{"formula": "TiNb₂N", "sg": "P4/nmm, No. 129", "xc": "r²SCAN", "B_0 [GPa]": 199}
{"formula": "CaHoCd₄", "sg": "P6/mmm, No. 191", "xc": "r²SCAN", "mean E_vac for a set of vacancies [eV]": 1.53}
{"formula": "Ta₅Mo₄Co", "sg": "P4/mmm, No. 123", "xc": "r²SCAN", "remark": "the magnetic order is undecided", "maximum local magnetic moment [Bohr magnetons]": 1.56, "saturation magnetic polarisation J_s [T]": 0.09, "modulus of the electron spin polarization P(E_F) [%]": 20, "energy by which FM order is favored over the best competing order [meV per magnetic atom]": 0.0}
{"formula": "K₂Ni₁₂As₇", "sg": "P6̄, No. 174", "case": "(101̄0) slab", "xc": "RPBE", "CO adsorption energy (RPBE) [eV]": -1.49}
{"formula": "Na₄NpO₅", "sg": "I4/m, No. 87", "xc": "r²SCAN+U", "energy cost of O₂ loss [eV per molecule]": 6.63, "relative mass loss Δm/m_0 for the first O₂ release step [%]": 2.0}
{"formula": "AgIn₃Sb₂Te₂", "sg": "P4̄m2, No. 115", "case": "(001) slab", "xc": "band alignment (HSE06, as a correction to r²SCAN+rVV10)", "height of the HSE06 conduction band edge above the water reduction level at pH 7 [eV]": -0.43, "VBM offset below the O₂/H₂O redox level at pH 7 (HSE06) [eV]": -0.19, "minimum HSE06 band-edge margin of the lowest-energy surface for straddling the water redox potentials at neutral pH [eV]": -0.43}
{"formula": "RhCuAl₂", "sg": "Cmme, No. 67", "xc": "r²SCAN", "G [GPa]": 102, "E [GPa]": 256}
{"formula": "InAlP2", "sg": "P-4m2", "xc": "evGW0 from r²SCAN", "smallest direct gap from eigenvalue self-consistent GW0 [eV]": 2.70, "measured": "Al0.5In0.5P (alloy, F-43m): smallest direct gap 2.69 eV (film, 5 K)"}